{"compound": "Sr2RhGe", "space_group": "P4/nmm", "method": "PBEsol with the coupling to phonons", "Sommerfeld coefficient [mJ/(mol K²)]": 5.69}
{"compound": "TaTe4 (tantalum tetratelluride)", "space_group": "P4/mcc", "method": "r²SCAN", "lowest plasma energy ħω_p over all polarisations [eV]": 2.01, "solar absorptance of a flat surface [%]": 57, "light transmittance τv of a layer of thickness 200 nm under daylight illumination [%]": 0.0}
{"compound": "rock-salt cadmium(II) sulfide", "method": "HSE06", "calculated band gap Eg [eV]": 1.23, "observed": "CdS (P63mc): band gap = 2.5 eV (298 K)"}
{"compound": "matlockite (lead fluorochloride)", "method": "HSE06", "calculated band gap Eg [eV]": 4.53, "observed": "optical gap = 4.59 eV (single crystal, transmission edge)"}
{"compound": "CaPb2F6", "space_group": "Immm", "method": "PBEsol", "remark": "without LO-TO splitting", "ω_max(Γ) [cm⁻¹]": 333}
{"compound": "BaNdO(BO3)", "space_group": "P-6m2", "method": "r²SCAN", "remark": "without LO-TO splitting", "ω_max(Γ) [cm⁻¹]": 1297}
{"compound": "TmPd2Si2", "space_group": "I4/mmm", "method": "PBEsol, quasi-harmonic to first order", "PBEsol mean coefficient of linear thermal expansion (CLTE) between 300 and 1000 K [ppm/K]": 11.8, "average linear thermal expansion coefficient at 300 K (PBEsol) [ppm/K]": 11.2, "mode-averaged Grüneisen parameter at 300 K calculated with the PBEsol functional": 2.04, "thermal pressure coefficient αK_T at 300 K (PBEsol) [MPa/K]": 4.77}
{"compound": "ScVNi3Pt3", "space_group": "P6_3/mmc", "method": "r²SCAN", "formation energy from the elements [eV per atom]": -0.56}